First-principles data

Q: What does RS-DDH give for Sn₃SSe₅ [R3]?
A: The theoretical band gap is 1.43 eV.
Experimentally, Sn3SSe5 (alloy, P-3m1) has an optical gap of 1.41 eV (300 K, piezoreflectance).

Task: estimate the r2SCAN result for WHfVO₆ [P312] (remark: not the ground state).
Answer: volume 11.1 Å³/atom

Task: estimate the r2SCAN result for BeZn₃Te₄ [P3m1].
Answer: lattice constant a 4.233 Å, lattice constant c 13.98 Å, density 5.478 g/cm³ and mean distance to the nearest neighbour 2.573 Å

Q: What does PBEsol give for LuZnGa2 [P4/mmm]?
A: The volume is 17.2 Å³/atom.

Q: What does HSE06 give for InGaZnO₄ [R3m] (biaxial ε∥ = -2%, (11-20) plane)?
A: The theoretical band gap is 3.03 eV.
As measured, unstrained InGaZnO4 (R-3m) has a band gap of 3.5 eV (single crystal).

Task: estimate the HSE06 result for PbSn₅Te₆ [C2/m].
Answer: theoretical smallest direct gap 0.384 eV

Task: estimate the r2SCAN+SOC result for ordered SnSe₀.₂Te₀.₈ [R-3m].
Answer: formation energy -0.27 eV/atom

Q: What does PBEsol+SOC give for Mn₅Os [Cmmm] (remark: doubtful: the run may have ended in a false, metastable or unconverged electronic or spin state)?
A: The density of states within about 0.2 eV of the Fermi level is 1.554 states/eV per atom and the largest spin moment on one atom is 0.001 μB.

Task: estimate the rev-vdW-DF2 result for SrAlGaSe₄ [Ama2] (using the BaAlGaSe₄ cell parameters).
Answer: theoretical band gap 2.37 eV

Task: estimate the r2SCAN+SOC result for Fe5Al4Si [P4/mmm] (-3% biaxial strain in the (110) plane).
Answer: net magnetic moment 0.27 μB/atom

Task: estimate the PET-OMat-S (machine-learned potential) result for VPt [P4/mmm] (biaxial ε∥ = -1%, (001) plane).
Answer: lowest optical phonon at the zone centre (negative if imaginary) 168.3 cm⁻¹

Q: What does r2SCAN give for Hf2SnN MAX phase [P63/mmc] (remark: without LO-TO splitting)?
A: The highest zone-center phonon frequency is 514 cm-1.